Benchmark for phenacite-type Ge3N4

Bulk modulus
- expt.: 218 GPa (β)
- calculated, r²SCAN+rVV10: 202 GPa
- calculated, PET-OMAD-S (machine-learned potential): 183.9 GPa
- calculated, PET-OMat-S+D3(BJ) (machine-learned potential): 179.2 GPa
- calculated, PET-MAD-S 1.6 (machine-learned potential): 190.9 GPa
- calculated, GGA-PBE: 174.3 GPa
- calculated, GGA-PBEsol: 187 GPa
- calculated, SevenNet-l3i5 (machine-learned potential): 166.2 GPa
- calculated, HSE: 203 GPa
- calculated, the RPA on the bulk modulus (on r²SCAN's orbitals): 202 GPa
- calculated, r²SCAN: 199 GPa

Lattice constant c
- expt.: 3.074 Å (β)
- calculated, GGA-PBEsol: 3.084 Å
- calculated, rev-vdW-DF2: 3.1 Å
- calculated, PBE0: 3.078 Å
- calculated, r²SCAN+D3: 3.074 Å
- calculated, optB86b-vdW: 3.098 Å
- calculated, r²SCAN: 3.083 Å
- calculated, HSE06+D3: 3.064 Å
- calculated, DFT-LDA: 3.064 Å
- calculated, GGA-PBE: 3.114 Å
- calculated, revTPSS: 3.105 Å
- calculated, SCAN: 3.084 Å
- calculated, HSE: 3.078 Å
- calculated, vdW-DF-cx: 3.09 Å
- calculated, r²SCAN+rVV10: 3.076 Å

Lattice constant a
- expt.: 8.028 Å (β)
- expt.: 8.032 Å (powder diffraction)
- expt.: 8.038 Å (powder)
- expt.: 8.032 Å (β)
- calculated, PBE0: 8.034 Å
- calculated, vdW-DF-cx: 8.066 Å
- calculated, optB86b-vdW: 8.088 Å
- calculated, GGA-PBEsol: 8.057 Å
- calculated, GGA-PBE: 8.128 Å
- calculated, optB88-vdW: 8.113 Å
- calculated, AM05: 8.052 Å
- calculated, BEEF-vdW: 8.139 Å
- calculated, vdW-DF3-opt2: 8.085 Å
- calculated, DFT-LDA: 8.001 Å
- calculated, r²SCAN-L: 8.067 Å
- calculated, RPBE: 8.184 Å
- calculated, HSE: 8.031 Å
- calculated, r²SCAN: 8.051 Å